Calculated properties

DFT (PBE) predicts that Li2EuCu2Ge2 (space group R-3m) has a largest atomic magnetic moment of 6.62 μB, a saturation magnetisation μ_0M_s of 0.61 T, a Fermi-level spin polarization magnitude of 53 % and an energy of the lowest non-ferromagnetic order relative to the ferromagnetic state of 5 meV per magnetic atom.

PBEsol+DMFT at 600 K, paramagnetic predicts that Al₄Mn₃YO₁₂ (space group Im3̄) has a maximum DMFT instantaneous local moment √⟨m_z²⟩ of 4.04 μB, a largest long-time local moment (z component, paramagnetic DMFT) of 4.0 μB and a DMFT band gap in the paramagnetic phase of 3.0 eV.

DFT (r2SCAN) gives AuYLiGe₂ (space group I4̄m2) a net magnetic moment μ of 0.00 μB per atom.

hybrid DFT (HSE06) predicts that AlTlO₂ (space group P2₁3) has a calculated minimum direct energy gap of 3.85 eV, a calculated E_gap with SO coupling of 3.56 eV, a crystal density of 6.94 g/cc and an energy above the lowest-energy combination of other phases of 7 meV per atom.

DFT (PBE) gives ZnPt (space group Pm3̄m) a crystal density of 14.83 g/cc, an E_coh of 3.83 eV per atom and a DOS at E_F of 0.50 per eV per atom.

r2SCAN+rVV10 gives Cu₃BiS₈ (space group R3̄) a calculated band gap of 0.00 eV.

DFT (r2SCAN) predicts that silver indium telluride (space group P4/mmm) has a mean atomic volume of 27.3 A^3/atom. In experiments on AgInTe2 (I-42d), the volume is 33.02 Å³/atom (diffraction).

DFT (r2SCAN) gives YMnGe (space group P4/nmm) a largest atomic magnetic moment of 3.78 μB, a saturation magnetisation μ_0M_s of 0.00 T, a Fermi-level spin polarization magnitude of 0.0 % and an energy of the lowest non-ferromagnetic order relative to the ferromagnetic state of -115 meV per magnetic atom.

r2SCAN+rVV10 predicts that Sr2AlOsO6 (space group C2) has a ΔH_f of -2.67 eV per atom.

DFT (r2SCAN) predicts that Fe₁₀CeSi₂ (space group C2/m) has a ΔH_f of -0.17 eV per atom.

r2SCAN+rVV10 gives BiNaTe₂ (space group R3̄m) a net magnetic moment μ of 0.00 μB per atom.

DFT (r2SCAN) predicts that LuNaO₂ (space group C2/c) has a crystal density of 7.42 g/cc, an energy above the lowest-energy combination of other phases of -144 meV per atom and an E_coh of 5.81 eV per atom.